Simulation summary

crystal  space group  measured  theory  remark  result
intermetallic Nb2Be17  R-3m, no. 166  -  r2SCAN-L  -  net magnetization 0.00 T; absolute value of the spin polarization at EF 0.00 %
francium niobium oxide FrNb3O6  R-3, no. 148  -  r2SCAN+rVV10  -  net magnetization 0.00 T
actinium iridium oxide Ac2Ir2O7  Fd-3m, no. 227  -  r2SCAN  the magnetic order is undecided  net magnetization 0.00 T; absolute value of the spin polarization at EF 0.00 %; energy of the lowest non-ferromagnetic order relative to the ferromagnetic state -2 meV per magnetic atom
calcium iron oxide CaFe2O4  Cmcm, no. 63  -  r2SCAN+U  -  net magnetization 0.00 T; energy of the lowest non-ferromagnetic order relative to the ferromagnetic state -110 meV per magnetic atom
hafnium vanadium oxide HfV2O6  C2/m, no. 12  -  HSE06  the magnetic order is undecided  net magnetization 0.19 T; energy of the lowest non-ferromagnetic order relative to the ferromagnetic state -0.6 meV per magnetic atom
vanadium oxide VO  Pmmn, no. 59  -  r2SCAN+U  -  net magnetization 0.00 T; energy of the lowest non-ferromagnetic order relative to the ferromagnetic state -329 meV per magnetic atom
cesium niobium oxide CsNb3O6  R-3, no. 148  -  r2SCAN  -  net magnetization 0.00 T
strontium cobalt oxide Sr3Co2O6  C2/m, no. 12  Sr3Co2O6 (R-3c): saturation moment per atom = 0.4091 μB (powder, in a saturating field, SQUID magnetometry)  r2SCAN+U  -  net magnetization 0.00 T
Fe5Cs4Ge4Si3O24  P-1, no. 2  -  r2SCAN+U  the magnetic order is undecided  net magnetization 0.10 T; energy of the lowest non-ferromagnetic order relative to the ferromagnetic state -47 meV per magnetic atom
Cu8Mo3O20S  Pm, no. 6  -  HSE06  -  net magnetization 0.00 T
Mn6VSi11O30  P1  -  r2SCAN+U  the magnetic order is undecided  net magnetization 0.27 T; energy of the lowest non-ferromagnetic order relative to the ferromagnetic state -2 meV per magnetic atom
Ca4Ni4CrO28P7  P1, no. 1  -  r2SCAN+U  -  net magnetization 0.00 T; energy of the lowest non-ferromagnetic order relative to the ferromagnetic state -24.8 meV per magnetic atom
angelellite (Fe4O11As2)  P-1, no. 2  -  r2SCAN  -  net magnetization 0.00 T; energy of the lowest non-ferromagnetic order relative to the ferromagnetic state -211 meV per magnetic atom
magnesium vanadium oxide MgV2O4  I4_1/amd, no. 141  -  r2SCAN  -  net magnetization 0.00 T; energy of the lowest non-ferromagnetic order relative to the ferromagnetic state -33 meV per magnetic atom
Nb4Ga20PO39N  P1, no. 1  -  r2SCAN  -  net magnetization 0.00 T
FeO  C2/c  -  r2SCAN+U  -  net magnetization 0.00 T; energy of the lowest non-ferromagnetic order relative to the ferromagnetic state -26 meV per magnetic atom
TaVO4  I41md  -  r2SCAN  -  net magnetization 0.35 T; energy of the lowest non-ferromagnetic order relative to the ferromagnetic state 10 meV per magnetic atom
TiNiSi-type CoMnGe  -  saturation moment per atom = 1.29 μB (TiNiSi type)  r2SCAN  -  net magnetization 1.20 T; absolute value of the spin polarization at EF 84 %
zirconium nickel arsenide Zr7Ni4As8  Pm, no. 6  -  r2SCAN-L  -  net magnetization 0.00 T; absolute value of the spin polarization at EF 0.00 %
magnesium molybdenum carbide Mg2Mo2C  P-3m1, no. 164  -  r2SCAN-L  -  net magnetization 0.00 T; absolute value of the spin polarization at EF 0.00 %